First-principles data

compound  space group  theory  remark  result  observed
Zr2FeCu3  R-3m  PET-OMat-S (machine-learned potential)  -  Voigt–Reuss–Hill shear modulus 42.98 GPa; VRH Young's modulus 115.5 GPa; elastic stiffness coefficient c11 176.3 GPa; elastic stiffness coefficient c12 113.4 GPa; elastic stiffness coefficient c13 82.83 GPa; elastic stiffness coefficient c33 196.6 GPa  -
elpasolite Cs2LiLaCl6  -  PET-MAD-S 1.6 (machine-learned potential)  -  Voigt–Reuss–Hill shear modulus 11.02 GPa; VRH Young's modulus 28.14 GPa; elastic stiffness coefficient c11 34.51 GPa; elastic stiffness coefficient c12 14.20 GPa; elastic stiffness coefficient c44 11.64 GPa; Hill-averaged Poisson ratio 0.276  -
VTaNb2N4  R-3m, #166  MACE-MPA-0 (machine-learned potential)  -  Voigt–Reuss–Hill shear modulus 66.88 GPa; VRH Young's modulus 185.8 GPa; elastic stiffness coefficient c11 378.1 GPa; elastic stiffness coefficient c12 197.1 GPa; elastic stiffness coefficient c13 251.5 GPa; elastic stiffness coefficient c33 361.1 GPa  -
α-SnSe  Pnma, #62  rev-vdW-DF2  -  Voigt–Reuss–Hill shear modulus 18.35 GPa; VRH Young's modulus 45.63 GPa; Hill-averaged Poisson ratio 0.243  shear modulus = 16 GPa (α), Young's modulus = 26.4 GPa (ultrasonic pulse echo), Poisson's ratio = 0.22 (α)
Li2PbTa2O7  I4/mmm, #139  MACE-MPA-0 (machine-learned potential)  -  Voigt–Reuss–Hill shear modulus 69.26 GPa; VRH Young's modulus 172.8 GPa; elastic stiffness coefficient c11 282.5 GPa; elastic stiffness coefficient c12 104.2 GPa; elastic stiffness coefficient c13 72.44 GPa; elastic stiffness coefficient c33 105.6 GPa  -
YSc2AlN4  P2/m, #10  PET-OMAD-S (machine-learned potential)  -  Voigt–Reuss–Hill shear modulus 128.0 GPa; VRH Young's modulus 314.2 GPa; Hill-averaged Poisson ratio 0.227; polycrystalline longitudinal sound velocity 8.708 km/s; shear sound speed (polycrystalline) 5.175 km/s; elastic Debye temperature θD 758.7 K  -
TaSbO5  Pm  PET-OMat-S (machine-learned potential)  -  Voigt–Reuss–Hill shear modulus 65.05 GPa; VRH Young's modulus 173.9 GPa; Hill-averaged Poisson ratio 0.337; polycrystalline longitudinal sound velocity 6.412 km/s; shear sound speed (polycrystalline) 3.182 km/s; elastic Debye temperature θD 439.8 K  -
CaCuSi  P-62m, #189  SevenNet-0 (machine-learned potential)  -  Voigt–Reuss–Hill shear modulus 29.21 GPa; VRH Young's modulus 77.59 GPa; elastic stiffness coefficient c11 103.5 GPa; elastic stiffness coefficient c12 52.97 GPa; elastic stiffness coefficient c13 63.16 GPa; elastic stiffness coefficient c33 114.5 GPa  -
Zn5S2SeTe2  I-4m2, #119  PET-OMAD-S (machine-learned potential)  -  Voigt–Reuss–Hill shear modulus 28.00 GPa; VRH Young's modulus 72.86 GPa; elastic stiffness coefficient c11 106.6 GPa; elastic stiffness coefficient c12 29.13 GPa; elastic stiffness coefficient c13 48.76 GPa; elastic stiffness coefficient c33 82.42 GPa  -
Pt3Ni5Si8  Cm, #8  PET-OMat-S (machine-learned potential)  -  Voigt–Reuss–Hill shear modulus 66.81 GPa; VRH Young's modulus 177.1 GPa  -
Ge  I4/mmm, #139  DFT (r2SCAN)  doubtful  Voigt–Reuss–Hill shear modulus 42.16 GPa; VRH Young's modulus 103.9 GPa; elastic stiffness coefficient c11 114.2 GPa; elastic stiffness coefficient c12 43.46 GPa; elastic stiffness coefficient c13 30.68 GPa; elastic stiffness coefficient c33 145.8 GPa  Ge (Fd-3m): shear modulus = 54.5 GPa (isotropic aggregate from single-crystal data), Young's modulus = 133 GPa (polycrystal, 298 K)
Ba2PbSnO6  C2/m  MACE-MPA-0 (machine-learned potential)  -  Voigt–Reuss–Hill shear modulus 45.47 GPa; VRH Young's modulus 120.8 GPa  -
HfZr3O8  P2, #3  DFT (PBE)  -  Voigt–Reuss–Hill shear modulus 69.21 GPa; VRH Young's modulus 182.3 GPa; Hill-averaged Poisson ratio 0.317; polycrystalline longitudinal sound velocity 6.377 km/s; shear sound speed (polycrystalline) 3.303 km/s  -
open-framework Si (Si24)  Cmcm  PET-OMat-S (machine-learned potential)  -  Voigt–Reuss–Hill shear modulus 45.25 GPa; VRH Young's modulus 113.0 GPa; Hill-averaged Poisson ratio 0.248; Vickers hardness predicted by an empirical model 6.833 GPa; polycrystalline longitudinal sound velocity 7.988 km/s; shear sound speed (polycrystalline) 4.622 km/s  Si (Fd-3m): shear modulus = 66.6 GPa (isotropic aggregate from single-crystal elastic constants), Poisson's ratio = 0.28 (298 K), longitudinal speed of sound = 8.929 km/s (298 K, quasi-isotropic), transverse speed of sound = 5.39 km/s (single crystal); Si (diamond, Fd-3m): Young's modulus = 160 GPa, Knoop hardness = 1150 kgf/mm², or 11.28 GPa (300 K)
BaCo2SbAsO8  R3, #146  MACE-MPA-0 (machine-learned potential)  -  Voigt–Reuss–Hill shear modulus 27.34 GPa; VRH Young's modulus 70.59 GPa; elastic stiffness coefficient c11 128.6 GPa; elastic stiffness coefficient c12 62.13 GPa; elastic stiffness coefficient c13 32.82 GPa; elastic stiffness coefficient c33 55.44 GPa  -
AlBNSb  P-6m2, #187  PET-MAD-S 1.6+D3(BJ) (machine-learned potential)  -  Voigt–Reuss–Hill shear modulus 41.42 GPa; VRH Young's modulus 104.4 GPa; elastic stiffness coefficient c11 347.6 GPa; elastic stiffness coefficient c12 147.2 GPa; elastic stiffness coefficient c13 8.30 GPa; elastic stiffness coefficient c33 29.91 GPa  -
La4BiSb  Cmmm, #65  SevenNet-l3i5 (machine-learned potential)  -  Voigt–Reuss–Hill shear modulus 15.27 GPa; VRH Young's modulus 41.64 GPa; highest Gamma-point phonon wavenumber of the calculated cell 113.7 1/cm; energy relative to the I4mm ordering 1.714 meV per atom  -
Ce3SnO8  C2/m, #12  DFT (PBEsol)  -  Voigt–Reuss–Hill shear modulus 61.32 GPa; VRH Young's modulus 166.0 GPa; Hill-averaged Poisson ratio 0.353; polycrystalline longitudinal sound velocity 6.091 km/s; shear sound speed (polycrystalline) 2.900 km/s  -
Zn2SSe  P3m1, #156  DFT (PBEsol)  -  Voigt–Reuss–Hill shear modulus 30.62 GPa; VRH Young's modulus 80.33 GPa; elastic stiffness coefficient c11 113.7 GPa; elastic stiffness coefficient c12 53.36 GPa; elastic stiffness coefficient c13 42.46 GPa  -
In3AlP4  P-4m2, #115  PET-OMAD-S+D3(BJ) (machine-learned potential)  -  Voigt–Reuss–Hill shear modulus 32.40 GPa; VRH Young's modulus 84.81 GPa; elastic stiffness coefficient c11 124.9 GPa; elastic stiffness coefficient c12 37.07 GPa; elastic stiffness coefficient c13 60.40 GPa; elastic stiffness coefficient c33 100.0 GPa  -
TlPbBr3  Pm-3m, #221  DFT (PBE)  -  Voigt–Reuss–Hill shear modulus 6.40 GPa; VRH Young's modulus 17.30 GPa; elastic stiffness coefficient c11 45.49 GPa; elastic stiffness coefficient c12 6.28 GPa; elastic stiffness coefficient c44 2.31 GPa; Hill-averaged Poisson ratio 0.351  -
AlAs  Pa-3  GFN1-xTB (tight binding)  -  Voigt–Reuss–Hill shear modulus 35.25 GPa; VRH Young's modulus 89.94 GPa; energy difference ΔE with respect to the wurtzite phase 17.57 meV per atom; Hill-averaged Poisson ratio 0.276; Vickers hardness predicted by an empirical model 5.323 GPa; polycrystalline longitudinal sound velocity 5.107 km/s  AlAs (F-43m): shear modulus = 44 GPa, Young's modulus = 116 GPa, Poisson's ratio = 0.27, Knoop hardness = 5 GPa, longitudinal speed of sound = 5.7 km/s (approximate, derived from GaAs/AlAs superlattice line frequencies with elastic model, along growth axis, Raman folded acoustic phonons)
PdCo2Ni  Pmm2  PET-OMat-S (machine-learned potential)  -  Voigt–Reuss–Hill shear modulus 75.82 GPa; VRH Young's modulus 198.8 GPa; Hill-averaged Poisson ratio 0.311; polycrystalline longitudinal sound velocity 5.333 km/s; shear sound speed (polycrystalline) 2.794 km/s; elastic Debye temperature θD 405.3 K  -
Cs4SnS4  P-43m  PET-OMat-S (machine-learned potential)  -  Voigt–Reuss–Hill shear modulus 4.13 GPa; VRH Young's modulus 11.00 GPa; elastic stiffness coefficient c11 17.95 GPa; elastic stiffness coefficient c12 7.32 GPa; elastic stiffness coefficient c44 3.49 GPa; Hill-averaged Poisson ratio 0.331  -
MgZnTe2  P-4m2  DFT (PBEsol)  -  Voigt–Reuss–Hill shear modulus 16.13 GPa; VRH Young's modulus 43.01 GPa; elastic stiffness coefficient c11 69.77 GPa; elastic stiffness coefficient c12 21.75 GPa; elastic stiffness coefficient c13 35.74 GPa  -
CaBeO4  P2_1/c, #14  MACE-MPA-0+D3(BJ) (machine-learned potential)  -  Voigt–Reuss–Hill shear modulus 48.71 GPa; VRH Young's modulus 128.4 GPa; highest Gamma-point phonon wavenumber of the calculated cell 758.9 1/cm; Hill-averaged Poisson ratio 0.318; polycrystalline longitudinal sound velocity 7.505 km/s; shear sound speed (polycrystalline) 3.874 km/s  -
ZrGeO4  P2/c  CHGNet 0.3.0 (machine-learned potential)  -  Voigt–Reuss–Hill shear modulus 52.12 GPa; VRH Young's modulus 140.9 GPa; Hill-averaged Poisson ratio 0.352; polycrystalline longitudinal sound velocity 6.780 km/s; shear sound speed (polycrystalline) 3.241 km/s; elastic Debye temperature θD 465.0 K  -
Mg3Cu5O8  Pm, #6  MACE-MPA-0 (machine-learned potential)  -  Voigt–Reuss–Hill shear modulus 22.98 GPa; VRH Young's modulus 64.79 GPa; Hill-averaged Poisson ratio 0.410; polycrystalline longitudinal sound velocity 5.767 km/s; shear sound speed (polycrystalline) 2.252 km/s; elastic Debye temperature θD 333.1 K  -
cubic SnTiO3  Pm-3m  DFT (PBEsol)  -  Voigt–Reuss–Hill shear modulus 93.12 GPa; VRH Young's modulus 240.5 GPa; elastic stiffness coefficient c11 321.8 GPa; elastic stiffness coefficient c12 127.6 GPa; elastic stiffness coefficient c44 90.54 GPa  -
ZrWMnOs  I-4m2, #119  PET-OMat-S (machine-learned potential)  -  Voigt–Reuss–Hill shear modulus 65.64 GPa; VRH Young's modulus 178.5 GPa; highest Gamma-point phonon wavenumber of the calculated cell 239.2 1/cm; Hill-averaged Poisson ratio 0.360; polycrystalline longitudinal sound velocity 4.662 km/s; shear sound speed (polycrystalline) 2.180 km/s  -
Li4CuFeO4  P2/m, #10  MACE-MPA-0 (machine-learned potential)  -  Voigt–Reuss–Hill shear modulus 42.44 GPa; VRH Young's modulus 107.4 GPa; Hill-averaged Poisson ratio 0.265; polycrystalline longitudinal sound velocity 6.161 km/s; shear sound speed (polycrystalline) 3.485 km/s; elastic Debye temperature θD 535.0 K  -
HfSi5N8  Pm, #6  SevenNet-l3i5 (machine-learned potential)  -  Voigt–Reuss–Hill shear modulus 61.03 GPa; VRH Young's modulus 166.1 GPa; Hill-averaged Poisson ratio 0.361; polycrystalline longitudinal sound velocity 8.006 km/s; shear sound speed (polycrystalline) 3.733 km/s; elastic Debye temperature θD 551.7 K  -